Bulk modulus: theory against experiment

marcasite-type OsN2. Calculations give 407.6 GPa with HSE, 385 GPa with r²SCAN, 353.1 GPa with PET-OMat-S (machine-learned potential), 395.4 GPa with GGA-PBEsol and 359 GPa with GGA-PBE. Measurements give 358 GPa (synchrotron XRD in diamond-anvil cell).

SmNiO3 (Pnma). Calculations give 179 GPa with r²SCAN+U and 169 GPa with GGA-PBE. Experiment gives 167 GPa (powder, synchrotron XRD in a diamond anvil cell).

NpTe (Fm-3m). Calculations give 66.42 GPa with GGA-PBEsol, 60 GPa with r²SCAN, 74.12 GPa with LDA, 63 GPa with r²SCAN+rVV10 and 59.19 GPa with PET-OMat-S (machine-learned potential). In the lab it is 62 GPa.

CdSiP2 (I-42d). Calculations give 83.4 GPa with HSE, 80.9 GPa with AM05, 85.5 GPa with revPBE+D3, 74.7 GPa with GGA-PBE, 88.1 GPa with LDA, 84.4 GPa with PBE0, 89.1 GPa with HSEsol and 82.9 GPa with GGA-PBEsol. In the lab it is 97 GPa (chalcopyrite).

YBCO (Ba2YCu3O7). Calculations give 126 GPa with r²SCAN, 148 GPa with LDA, 110 GPa with GGA-PBE, 114 GPa with PBEsol, Reuss's bound at 300 K, on the crystal relaxed again in that, 130 GPa with r²SCAN+D4, 129 GPa with vdW-DF-cx, 132 GPa with GGA-PBEsol and 116 GPa with r²SCAN+U, Reuss's bound, as under hydrostatic pressure. In the lab it is 106 GPa (powder, 0 K, ultrasonic pulse-echo) and 70.8 GPa (295 K, bulk YBCO with microcracks).

Ti3AlC2 MAX phase. Calculations give 180 GPa with PBE0, 168 GPa with r²SCAN, 177 GPa with HSE, 168 GPa with GGA-PBEsol, 177 GPa with LDA, 159 GPa with BEEF-vdW, 147 GPa with PET-OMat, Reuss's bound at 300 K, on a structure that the potential relaxed and DFT didn't and 158 GPa with optB88-vdW. Measurements give 165 GPa (295 K) and 156 GPa (MAX phase).

elpasolite-type K2NaGaF6 (Fm-3m). Calculations give 52.7 GPa with r²SCAN. Experiment gives 51.3 GPa.

calcite-type AlBO3 (R-3c). Calculations give 204 GPa with PET-OMAD-S (machine-learned potential), 215.6 GPa with MACE-MPA-0 (machine-learned potential), 227 GPa with r²SCAN, 202.8 GPa with GGA-PBE, 199.7 GPa with PET-OMat-S (machine-learned potential), 225 GPa with HSE, 231 GPa with r²SCAN+rVV10 and 217 GPa with GGA-PBEsol. Experiment gives 207.2 GPa (synchrotron powder XRD in a diamond anvil cell at room temperature).

Lu3Al5O12 (Ia-3d). Calculations give 194 GPa with r²SCAN. In the lab it is 189 GPa (single crystal, from single-crystal elastic constants).

zinc-blende CuCl (F-43m). Calculations give 62.64 GPa with GGA-PBEsol, 74.3 GPa with LDA, 55.7 GPa with vdW-DF3-opt2, 46.7 GPa with PBE0, 51.7 GPa with r²SCAN0, 53.9 GPa with revTPSS, 46.1 GPa with HSE and 49.07 GPa with GGA-PBE. In the lab it is 39.3 GPa (sphalerite) and 40 GPa (cubic ZnS type, mean cation polyhedral modulus, equals crystal's by symmetry).

Nb2Be17 (R-3m). Calculations give 144 GPa with GGA-PBEsol and 144 GPa with r²SCAN. In the lab it is 141 GPa (hR19).

rock-salt EuS. Calculations give 55.7 GPa with r²SCAN+D4, 55 GPa with r²SCAN, 58.2 GPa with AM05, 60.2 GPa with vdW-DF-cx, 51.8 GPa with GGA-PBE, 53.9 GPa with r²SCAN0, 50.9 GPa with PBE0 and 68 GPa with LDA. In the lab it is 61 GPa (high-pressure compression), 60 GPa and 61.5 GPa (NaCl-type (B1), X-ray diffraction under pressure).

Li2VSiO5 (P4/nmm). Calculations give 114 GPa with r²SCAN+U and 114 GPa with r²SCAN. Experiment gives 99 GPa (single crystal, 295 K, high-pressure single-crystal XRD to 8.5 GPa).

defect chalcopyrite HgAl2Se4 (I-4). Calculations give 37.67 GPa with PET-MAD-S 1.6 (machine-learned potential), 41 GPa with r²SCAN+rVV10, 38 GPa with r²SCAN, 35.55 GPa with PET-OMAD-S (machine-learned potential), 40.9 GPa with LDA and 36.62 GPa with GGA-PBEsol. Experiment gives 66 GPa (defect chalcopyrite).

belloite (Cu(OH)Cl). Calculations give 51.5 GPa with r²SCAN+rVV10. Measurements give 49.2 GPa (monoclinic Phase-I, powder, 300 K, high-pressure synchrotron XRD).

CaNiSi2O6 (C2/c). Calculations give 131 GPa with r²SCAN+U+rVV10, 125 GPa with r²SCAN+U and 126 GPa with r²SCAN. Experiment gives 124 GPa (single crystal, single-crystal X-ray P-V data to 7.76 GPa).